Simulation summary

formula & symmetry & case & functional & remark & result & expt. \\
\hline
MgPbP2 & I-42d, No. 122 & uniaxial strain ∥ [001]: +2.4% & PBEsol & - & harmonic average of the effective mass of holes over crystal directions 0.133 mₑ; median optical excitation energy 2.492 eV; elastic strain energy 1.868 meV per atom; uniaxial stress σ (positive in tension) 0.994 GPa & - \\
Ba4YSbS8 & Cmmm, No. 65 & - & WC & - & calculated bandgap energy 0.37 eV & - \\
Mg3HfTi2Ag6 & Cmmm, No. 65 & - & MACE-MPA-0 (machine-learned potential) & without LO-TO splitting & maximum zone-center phonon frequency (no LO-TO splitting) 230 cm^-1 & - \\
Li2CaPH & Cmcm & on the lattice of Li2SrPH & GW (G0W0 from HSE06) & - & calculated min. direct gap 2.679 eV & - \\
CoAl6Ge2 & P-62c, No. 190 & - & PBEsol & doubtful: a label or description may not fit the structure that was computed & energy relative to the P-62m ordering with 50% unlike pairs 171.8 meV per atom & - \\
Ag2In2S3Te & C2, No. 5 & - & HSE06 & - & volume per atom 26.9 A^3/atom & - \\
NaHCl2 & Pnnm & - & r2SCAN & - & volume per atom 20.5 A^3/atom & - \\
C2H8FN4O4P & Cc, No. 9 & at 3 gigapascals & r²SCAN+D3(BJ) & without LO-TO splitting & maximum zone-center phonon frequency (no LO-TO splitting) 3651 cm^-1 & - \\
Rb2MoWCl12 & R-3m & - & TM & doubtful: the average over energy may be far from the value at the Fermi level itself, and can even change the other way & density of electronic states g(E) within roughly 0.4 eV on either side of the Fermi level 0.492 states/eV per atom & - \\
Fe6SnGe & P4/mmm, No. 123 & - & PBEsol & - & volume per atom 12.3 A^3/atom & - \\
distrontium iridium tetroxide & I4/mmm, No. 139 & - & BEEF-vdW & - & density of electronic states g(E) within roughly 0.2 eV on either side of the Fermi level 0.512 states/eV per atom; spin polarisation in the vicinity of the Fermi level -11.45 %; maximum local spin moment 0.338 Bohr magnetons & Sr2IrO4 (tetragonal layered perovskite, I41/acd): ordered moment = 0.36 μB (single crystal, for Ir, single-crystal neutron scattering) \\
NbIr2Al & Fm-3m & - & PBEsol+DMFT & - & maximum PM-phase persistent d-shell moment 0.163 Bohr magnetons; max. instantaneous d moment 1.672 Bohr magnetons; quasiparticle mass enhancement factor m*/mb 1.044 & - \\
Cs3H2F & Cmcm & - & mTASK & - & calculated min. direct gap 6.458 eV & - \\
LaH2Cl & R-3m, No. 166 & - & rev-vdW-DF2 & - & volume per atom 17.1 A^3/atom & - \\
Ba2CoZnSe6 & Fm-3m, No. 225 & - & MACE-MPA-0 (machine-learned potential) & - & E_form -0.80 eV atom⁻¹ & - \\
C6H6BIO2 & P-1, No. 2 & at 1.5 gigapascals & optB88-vdW & - & calculated min. direct gap 3.132 eV & - \\